Simulation summary

crystal	symmetry	case	experiment	functional	computed minimum direct band gap [eV]
BaIn2O4	P21/c	-	band gap 2.8 eV (monoclinic, powder, diffuse reflectance)	B3LYP	2.95
BSb	F-43m	-	-	PBEsol	2.69
K3B6O10Cl	R3m	on the r2SCAN structure	-	an optimally tuned hybrid	9.50
1T-platinum disulfide	-	on the r2SCAN+rVV10 structure	-	LC-ωPBE	6.17
seligmannite (PbCuAsS3)	-	-	band gap 1.31 eV (orthorhombic)	r²SCAN0	2.61
CaTaO2N	Pmc21	-	CaTaO2N (perovskite, Pnma): band gap 2.4 eV	r²SCAN+rVV10, corrected for spin-orbit coupling	1.95
monoclinic Bi7O5F11	C2, #5	on the r2SCAN structure	band gap 4.05 eV (UV-vis diffuse reflectance)	QSGW with the vertex	6.86
monoclinic Na2In2GeSe6	Cc, #9	-	band gap 2.47 eV (monoclinic)	BLYP	1.21